First-principles data

InNi3 in I4/mmm; SevenNet-l3i5 (machine-learned potential); lowest ω_opt(Γ) (< 0 if imaginary): 126.2 cm⁻¹
anatase-type SnO2 in I41/amd, +1% uniaxial strain along [001]; LDA; mean atomic volume: 14 A^3/atom [observed: unstrained SnO2 (P42/mnm): volume = 11.92 Å³/atom (diffraction)]
AlGaN₂ in P2/m, No. 10; PBEsol; average distance from the N site to its 4 nearest neighbors: 1.847 angstrom
AlGaMgSe₄ in I-4, No. 82, at p = 2 GPa; r2SCAN; conduction-band effective mass: 0.26 m_e
4H-Cu in P63/mmc; MACE-MPA-0 (machine-learned potential) (remark: without LO-TO splitting); ω_max(Γ): 237 cm⁻¹
aluminum thiophosphate in I222, No. 23, +2.4% (001) biaxial strain; r²SCAN+D3(BJ); lattice constant a: 5.745 angstrom; unit-cell edge length b: 5.768 angstrom; cell length c: 8.908 angstrom; D_calc: 2.095 g/cc; mean nearest-neighbour distance: 2.090 angstrom; d_min(S–first shell): 2.055 angstrom
SnInCu₃Ni₃ in Pmm2, No. 25; PBEsol; mean atomic volume: 15 A^3/atom
KTe₂O₆ in Fd-3m, No. 227; r2SCAN; D(E) averaged from about 0.4 eV below to about 0.4 eV above E_F: 0.060 states/eV per atom